## AlAsHgSe in R3m, no. 160
evGW@r²SCAN results
calculated direct gap Eg,dir: 1.223 eV

## dolomite-type B2BaO6Sn
DSH results
calculated direct gap Eg,dir: 8.140 eV

## BaCa2O2SrTe2 in P3m1, no. 156, +2.4% isotropic strain within the (0001) plane
HSE06 results
calculated direct gap Eg,dir: 3.044 eV

## Sr6HfO8 in Fm-3m
HSE06 results
calculated direct gap Eg,dir: 5.137 eV

## BiO4Rb2Sb in C2, no. 5, uniaxial strain ε = +1.5% along [100]
HSE06 results
calculated direct gap Eg,dir: 2.998 eV

## dilithium peroxide in P42/mnm, no. 136, -1% isotropic strain within the (001) plane
RS-DDH results
calculated direct gap Eg,dir: 8.034 eV
experiment: unstrained LiO (P63/mmc): optical gap 3.0 eV (powder, 295 K, UV/Vis diffuse reflectance)

## magnesium silicon nitride in P3m1, no. 156
TASK results
calculated direct gap Eg,dir: 3.062 eV
experiment: MgSiN2 (Pna21): smallest direct gap 6.35 eV (film, optical transmittance)

## AlB2N2P in I-4m2, no. 119, external pressure of 5 GPa
HSE06 results
calculated direct gap Eg,dir: 2.307 eV

## Cl2Cs2I2Sn in I4/mmm, no. 139, -0.8% isotropic strain within the (100) plane
r2SCAN results
calculated direct gap Eg,dir: 1.716 eV
experiment: unstrained Cl2Cs2I2Sn (I4/mmm): band gap 2.62 eV

## Li2O4PTl in I-42m, no. 121, under uniaxial strain of -1.5% in the [100] direction, other dimensions fixed
DSH results
calculated direct gap Eg,dir: 5.710 eV

## CdSc2Se4 in P-42m
TASK results
calculated direct gap Eg,dir: 2.954 eV

## CaGeO3 perovskite in Pnma, +1% uniaxial strain along [001], other dimensions held
HSE06 results
calculated direct gap Eg,dir: 3.837 eV

## Ga2In2PSb3 in Cm, no. 8, external pressure of 3 GPa
DD-RSH-CAM results
calculated direct gap Eg,dir: 0.856 eV

## BiSbIn2O6 in Pmn21
HSE06 results
calculated direct gap Eg,dir: 3.203 eV

## Ga2TaSbO8 in Cmmm
HSE06 results
calculated direct gap Eg,dir: 3.563 eV

## barium zirconium oxide in C2221, no. 20, at the lattice parameters of BaTiO3
GW (G0W0 from PBEsol) results
calculated direct gap Eg,dir: 4.616 eV
experiment: unstrained BaZrO3 (cubic perovskite, Pm-3m): smallest direct gap 5.3 eV (Gamma-Gamma)

## Al3AsNP in Imm2, no. 44, uniaxial strain ε = +1% along [010]
WC results
calculated direct gap Eg,dir: 0.442 eV

## Se7Sn5 in C2/m, no. 12
HSE06 results
remark: doubtful
calculated direct gap Eg,dir: 0.431 eV

## AgCa2Cl6Li in R3, no. 146
PBEsol0+SOC results
calculated direct gap Eg,dir: 5.864 eV

## AlInTe3 in C2/m, no. 12
HSE06+D3(BJ) results
calculated direct gap Eg,dir: 1.066 eV
directionally averaged hole effective mass (harmonic mean): 0.277 m₀

## diindium pentatelluride in I4/m, no. 87, -3% isotropic strain within the (001) plane
HSE06 results
calculated direct gap Eg,dir: 1.530 eV
strain energy: 6.671 meV per atom
mean biaxial stress (tension positive): -1.134 GPa

## LuZnAsO in P4/nmm
HSE06 results
calculated direct gap Eg,dir: 1.776 eV

## ScGaZnO4 in R3m, +1.5% biaxial strain in the (0001) plane, other dimensions held
rVV10 results
calculated direct gap Eg,dir: 1.997 eV

## NaCd2AlSe4 in I-4, at 2 GPa
DSH results
calculated direct gap Eg,dir: 3.132 eV